Task: estimate the optB88-vdW result for Cs2CuF4 (I4/mmm).
Answer: magnetic moment 0.00 μB/atom

Q: What does vdW-DF2 give for PtNiCu (P3m1)?
A: The magnetic moment is 0.21 μB/atom.

Task: estimate the revPBE result for RuCoH3 (Cmcm) (using the ZrCoH3 cell parameters).
Answer: magnetic moment 0.48 μB/atom

Q: What does r2SCAN give for GdRh3B (Pm-3m) (-3.6% uniaxial strain along [001], other dimensions held)?
A: The magnetic moment is 1.29 μB/atom.
In experiments on unstrained GdRh3B (cubic perovskite, Pm-3m), the saturation moment per atom is 1.384 μB (powder, in a saturating field, SQUID magnetometry).

Task: estimate the LAK result for NdCd (Pm-3m).
Answer: magnetic moment 1.99 μB/atom

Task: estimate the RPBE result for CeAg2Si2 (I4/mmm).
Answer: magnetic moment 0.12 μB/atom

Task: estimate the PBE+U result for Na16Eu6C (Im-3m).
Answer: magnetic moment 1.94 μB/atom

Task: estimate the r2SCAN result for TiCr2MoN4 (Pmm2).
Answer: magnetic moment 0.12 μB/atom

Q: What does PBE give for Ni2In-type MnPtGa?
A: The magnetic moment is 1.24 μB/atom.
In experiments on it, the net moment is 1.1 μB/atom (saturated by a field of about 0.5 T along c, from 2 to 50 K, by magnetometry, on a single crystal).

Q: What does PBEsol give for CdMnTe2 (Cm) ((001) plane strained biaxially by +1.5%)?
A: The magnetic moment is 0.00 μB/atom.

Q: What does r2SCAN give for RuCoCuAl (F-43m)?
A: The magnetic moment is 0.51 μB/atom.

Q: What does PBE give for MnGeO3 (R3c) (-1.2% biaxial strain in the (0001) plane)?
A: The magnetic moment is 0.00 μB/atom.

Q: What does LDA give for LaFeO3 (Pm-3m)?
A: The magnetic moment is 0.51 μB/atom.
In the lab, LaFeO3 (orthorhombic perovskite, Pnma) shows a saturation moment per atom of 0.0088 μB (single crystal, in a saturating field, weak ferromagnetic moment of canted antiferromagnet).

Task: estimate the PBEsol result for Ta2Mo4Co7 (R3m).
Answer: magnetic moment 0.04 μB/atom

Task: estimate the PBE result for Nd2AlGaO6 (R-3) (at 15 GPa).
Answer: magnetic moment 0.60 μB/atom

Task: estimate the PBE+D3(BJ) result for NiIrCl6 (C2) (-3% strain applied along the [100] axis).
Answer: magnetic moment 0.13 μB/atom

Q: What does PBEsol give for Co4GaGe3 (R3) (+1% biaxial strain in the (11-20) plane)?
A: The magnetic moment is 0.13 μB/atom.

Task: estimate the r2SCAN result for H2PbNi2As2O10 (C2/m) (using the H2PbRu2As2O10 cell parameters).
Answer: magnetic moment 0.12 μB/atom

Task: estimate the PBE+D3(BJ) result for NbReSe2Te2 (P3m1).
Answer: magnetic moment 0.02 μB/atom

Task: estimate the WC result for MnFe3Ni3Co (Pmm2) (at 9 GPa).
Answer: magnetic moment 1.66 μB/atom

Task: estimate the revPBE result for a nanosheet of MnBr2 (remark: not the ground state).
Answer: magnetic moment 1.67 μB/atom

Q: What does PBEsol give for ScCuMn2S4 (P4/mmm) (at 8 GPa)?
A: The magnetic moment is 0.27 μB/atom.

Task: estimate the PBEsol result for CuVOSe (Pmm2).
Answer: magnetic moment 0.42 μB/atom

Q: What does PBEsol give for stannite Cu2MnSnS4 (I-42m) ((110) plane strained biaxially by +1%)?
A: The magnetic moment is 0.60 μB/atom.
In experiments on unstrained Cu2MnSnS4 (I-42m), the saturation moment per atom is 0.5875 μB (in a saturating field, 1.4 K, vibrating-sample magnetometry).